Simulation summary

[GGA-PBEsol] Sn₃GeSi₂N₈ (Pm): volume per atom = 13 Å^3/atom
[GGA-PBEsol] Ni3Sb (Pmmn): volume per atom = 12 Å^3/atom; vs expt.: volume = 13.02 Å³/atom (diffraction)
[GGA-PBE] Mg2TiSiO6 (R3): volume per atom = 10 Å^3/atom
[MACE-MPA-0 (machine-learned potential)] ScVTa₂O₈ (Imm2): volume per atom = 12 Å^3/atom
[SevenNet-l3i5 (machine-learned potential)] ZnCd₃O₄ (Pm-3m): volume per atom = 13 Å^3/atom
[r²SCAN] MgCdZn₂O₄ (Amm2): volume per atom = 13 Å^3/atom
[GGA-PBEsol] Fe₂CoPd (Cmcm): volume per atom = 12 Å^3/atom
[GGA-PBEsol] SnGeSi (C2/m): volume per atom = 25 Å^3/atom
[GGA-PBEsol] tetragonal rutile SnO₂: volume per atom = 12 Å^3/atom; vs expt.: volume = 11.92 Å³/atom (diffraction)
[GGA-PBE] defect chalcopyrite ZnGa₂Se₄: volume per atom = 25 Å^3/atom
[r²SCAN] CsTeO₄ (I4₁/amd): volume per atom = 22 Å^3/atom
[r²SCAN] CsRbLiInCl₆ (R3m): volume per atom = 27 Å^3/atom
[r²SCAN] BaSrZnWO₆ (F-43m): volume per atom = 13 Å^3/atom
[PET-OMat-S (machine-learned potential)] zinc-blende AlAs (F-43m): volume per atom = 24 Å^3/atom; vs expt.: volume = 22.67 Å³/atom (diffraction)
[SevenNet-l3i5+D3(BJ) (machine-learned potential)] SnZnSe₂ (R3m): volume per atom = 27 Å^3/atom
[r²SCAN] SrSnS₂ (P2₁/c): volume per atom = 27 Å^3/atom